First-principles data

formula & space group & case & functional & remark & result & observed \\
\hline
rhombohedral AlInS3 & R3c, No. 161 & Sb-on-S substitution (SbS), 1 out of 18 & PBE & - & unit-cell parameter a 6.435 Å; unit-cell edge length c 17.60 Å; mean dopant–neighbour distance over the 4 closest atoms 2.841 Å; per-atom volume change ΔV/V_0 4.349 % & - \\
trigonal C6Si5Sn & P3m1, No. 156 & P-on-Si substitution (PSi) (site 1 of 5), 1 out of 15 & PBE & - & unit-cell parameter a 3.166 Å; unit-cell edge length c 15.68 Å; mean dopant–neighbour distance over the 4 closest atoms 1.842 Å; per-atom volume change ΔV/V_0 -0.620 % & - \\
rhombohedral ordered Rb0.5K0.5H & R-3m, No. 166 & - & PBE & - & unit-cell parameter a 4.136 Å; unit-cell edge length c 20.30 Å; density 2.097 g cm⁻³; mean distance to the closest neighbouring atom 2.903 Å; smallest interatomic separation 2.879 Å & - \\
α-Y & - & - & r2SCAN & - & unit-cell parameter a 3.685 Å; unit-cell edge length c 5.703 Å & a = 3.647 Å \\
orthorhombic Fe2Ni9Pt & Cmmm, No. 65 & - & PBEsol & - & unit-cell parameter a 5.003 Å; lattice parameter b 15.00 Å; unit-cell edge length c 3.508 Å & - \\
hexagonal GaTi2 & P63/mmc, No. 194 & Zn-on-Ga substitution (ZnGa), 1 out of 12 & PBE & - & unit-cell parameter a 4.526 Å; unit-cell edge length c 5.469 Å; mean dopant–neighbour distance over the 11 closest atoms 2.822 Å; per-atom volume change ΔV/V_0 -0.004 % & - \\
MnAl2Te4 & I-42m & Pb substituting for Al, 1 in 8 & PBE & - & unit-cell parameter a 6.053 Å; unit-cell edge length c 12.59 Å; mean dopant–neighbour distance over the 4 closest atoms 3.005 Å; per-atom volume change ΔV/V_0 2.439 % & - \\
cubic CdLiPtSn & F-43m, No. 216 & - & r2SCAN & - & unit-cell parameter a 6.545 Å; density 10.26 g cm⁻³; mean distance to the closest neighbouring atom 2.834 Å; smallest interatomic separation 2.834 Å & - \\
monoclinic GaIn2Sb3 & Cm, No. 8 & As-on-Sb substitution (AsSb) (next to 2 Ga and 2 In), 1 out of 15 & r2SCAN & - & unit-cell parameter a 7.818 Å; lattice parameter b 13.57 Å; unit-cell edge length c 4.503 Å; mean dopant–neighbour distance over the 4 closest atoms 2.614 Å; per-atom volume change ΔV/V_0 -1.205 % & - \\
hexagonal InMg2 & P-62m, No. 189 & - & PBEsol & - & unit-cell parameter a 8.263 Å; unit-cell edge length c 3.416 Å & a = 8.27, c = 3.42 Å (Fe2P type) \\
GeHfO4 & P63mc & - & PBEsol & - & unit-cell parameter a 5.987 Å; unit-cell edge length c 9.763 Å & - \\
cubic Co2MnTi & Fm-3m, No. 225 & - & LDA & - & unit-cell parameter a 5.679 Å; density 8.001 g cm⁻³; mean distance to the closest neighbouring atom 2.459 Å; smallest interatomic separation 2.459 Å & - \\
α-cristobalite O2Si & P43212, No. 96 & - & LDA & - & unit-cell parameter a 4.957 Å; unit-cell edge length c 6.885 Å & a = 4.97, c = 6.93 Å (α-cristobalite, 298 K) \\
L12 AuCu3 & Pm-3m & - & PBE & - & unit-cell parameter a 3.796 Å; density 11.77 g cm⁻³; mean distance to the closest neighbouring atom 2.684 Å; smallest interatomic separation 2.684 Å & a = 3.748 Å (Cu3Au I, 291 K, X-ray diffraction) \\
orthorhombic Fe2Ni & Immm, No. 71 & - & PBEsol & - & unit-cell parameter a 2.493 Å; lattice parameter b 3.402 Å; unit-cell edge length c 7.788 Å; density 8.567 g cm⁻³; mean distance to the closest neighbouring atom 2.471 Å; smallest interatomic separation 2.471 Å & - \\
cubic CsPbBr3 & Pm-3m & - & PBEsol & - & unit-cell parameter a 5.871 Å; density 4.758 g cm⁻³; mean distance to the closest neighbouring atom 3.179 Å; average nearest-neighbor distance around Br (CN = 2) 2.935 Å & a = 5.874 Å (cubic perovskite); CsPbBr3 (orthorhombic, Pnma): density = 4.87 g/cm³ (300 K) \\
tetragonal BKN2Na2 & I4/mmm, No. 139 & - & r2SCAN & - & unit-cell parameter a 4.204 Å; unit-cell edge length c 10.26 Å & a = 4.236, c = 10.301 Å (X-ray powder diffraction) \\
Ga4SeS3 & P1 & - & PBE+D3(BJ) & - & unit-cell parameter a 3.662 Å; lattice parameter b 6.338 Å; unit-cell edge length c 8.061 Å & - \\
monoclinic ordered Cd0.5Hg0.5S & Cm, No. 8 & Cl-on-S substitution (ClS) (site 1 of 6), doped with 16.7% chlorine & LDA & - & unit-cell parameter a 21.36 Å; lattice parameter b 4.213 Å; unit-cell edge length c 6.824 Å; mean dopant–neighbour distance over the 4 closest atoms 2.769 Å; per-atom volume change ΔV/V_0 4.665 % & - \\
monoclinic ordered Zn0.5Hg0.5S & Cm, No. 8 & - & r2SCAN & - & unit-cell parameter a 6.909 Å; lattice parameter b 11.98 Å; unit-cell edge length c 6.544 Å; density 6.071 g cm⁻³; mean distance to the closest neighbouring atom 2.389 Å; conventional-cell β 90.03 deg & - \\
cubic CdSr & Pm-3m, No. 221 & Ba-on-Sr substitution (BaSr), 1 out of 16 & r2SCAN & - & unit-cell parameter a 4.052 Å; mean dopant–neighbour distance over the 8 closest atoms 3.565 Å; per-atom volume change ΔV/V_0 0.886 % & - \\
Cd2Ta2O7 & Fd-3m & - & PBE & - & unit-cell parameter a 10.52 Å & a = 10.376 Å (cubic, romeite type) \\
trigonal MoSSe & P-3m1, No. 164 & Cr-on-Mo substitution (CrMo), ε_biaxial = -3%, strain plane (0001) in the ordered-cell basis, doping level 1/8 & PBE+D3(BJ) & doubtful & unit-cell parameter a 3.115 Å; unit-cell edge length c 12.52 Å; mean dopant–neighbour distance over the 6 closest atoms 2.370 Å; per-atom volume change ΔV/V_0 -0.358 % & - \\
monoclinic AlGaO6Sc2 & Cm, No. 8 & Mg-on-Sc substitution (MgSc) (4-fold site), doped with 25% magnesium & r2SCAN & - & unit-cell parameter a 11.95 Å; lattice parameter b 3.048 Å; unit-cell edge length c 6.244 Å; mean dopant–neighbour distance over the 4 closest atoms 1.961 Å; per-atom volume change ΔV/V_0 -1.082 % & - \\